formula  space group  system  functional  result  expt.
Pb2HgO2Cl2  C2/m  -  DFT-HSE06  calculated E_g 3.60 eV  -
CrV2O4  I4_1/amd  -  r2SCAN+U  largest atomic magnetic moment 3.08 μ_B; J_s 1.25 T; lowest energy among non-FM spin configurations, referenced to FM 19 meV per magnetic atom  -
SiH4  I-42m  -  r2SCAN+D4  magnetic moment per atom 0.00 μB/atom  -
CoB3P5  Pmma  no spin  DFT-PBE  calculated E_g 0.00 eV  -
EuAlSi  P6_3/mmc  -  DFT-r2SCAN  ΔE_f -0.55 eV/atom  -
Ga7Sb5Te3  R3m  -  DFT-r2SCAN  magnetic moment per atom 0.00 μB/atom  -
CoMnSi2N4  P2221  -  DFT-r2SCAN  largest atomic magnetic moment 3.71 μ_B; J_s 0.00 T; lowest energy among non-FM spin configurations, referenced to FM -295.2 meV per magnetic atom  -
AgBeF5  P4/n  -  DFT-r2SCAN  magnetic moment per atom 0.00 μB/atom  -
Li3VO4  P-43m  -  DFT-HSE06  calculated smallest direct band-gap energy E_g,dir 6.37 eV  Li3VO4 (Pmn21): optical gap 3.87 eV (single crystal, UV-visible transmission edge)
La2TeCl2  R-3m  -  r2SCAN+rVV10  calculated E_g 0.00 eV  -
Fe2CuSi  F-43m  -  DFT-r2SCAN  mass per unit volume 7.33 g/cc; energy relative to the most stable decomposition products 100 meV/atom; cohesion energy 4.54 eV/atom; D(E_F) 0.42 per eV per atom  -
LuMn6Al6  Imm2  -  DFT-r2SCAN  volume per atom 15.3 Å^3/atom  -